{"formula": "alpha-quartz SiO2", "sg": "P3221", "case": "+2.4% uniaxial strain along [0001]", "measured": "unstrained SiO2 (P42/mnm): optical gap 8.75 eV (single crystal, 290 K, optical absorption threshold)", "xc": "HSE06@PBE", "calculated minimum direct band gap [eV]": 7.897}
{"formula": "Ta2CrC3", "sg": "P-3m1", "xc": "WC", "D(E) averaged from about 0.2 eV below to about 0.2 eV above E_F [states/eV per atom]": 0.384, "spin polarisation near the Fermi level [%]": 19.65, "largest local magnetic moment (spin contribution) [μ_B]": 1.619}
{"formula": "LiCuF2", "sg": "#123", "xc": "PET-MAD-S 1.6 (machine-learned potential)", "ΔE_f [eV/atom]": -2.0}
{"formula": "TiTaCo2", "sg": "#25", "xc": "SevenNet-0 (machine-learned potential)", "min. optical phonon freq. at Γ (imag. as negative) [cm-1]": 42.94}